According to vdW-DF2, B2S3-I has a computed least direct gap of 2.40 eV.

At the DD-RSH-CAM with spin-orbit coupling level, Ba3P3O10Cl in Pca21 (on the r2SCAN structure) shows a computed least direct gap of 9.39 eV.

According to HSEsol, scheelite-type PbWO4 in I41/a has a computed least direct gap of 4.48 eV. Measurements on PbWO4 (I41/a) find a band gap of 3.9 eV (scheelite).

According to HSE06, CaZn2N2 in P-3m1 has a computed least direct gap of 1.87 eV. Experiment gives CaZn2N2 (P-3m1) a band gap of 1.9 eV (crystalline CaZn2N2, powder, 300 K, optical absorption).

According to LAK, zircon-type ZrSiO4 (geometry: r2SCAN) has a computed least direct gap of 5.54 eV.

According to PBE0, Pb2Nb2O3(SeO3)4 in C2/c has a computed least direct gap of 4.79 eV.

According to DD-RSH-CAM, Na6Si3OS8 in P2_1/c (geometry: r2SCAN) has a computed least direct gap of 5.98 eV.

According to RPBE, LaCuOSe in P4/nmm has a computed least direct gap of 1.43 eV. When LaCuOSe (P4/nmm) is measured, the band gap is 2.82 eV.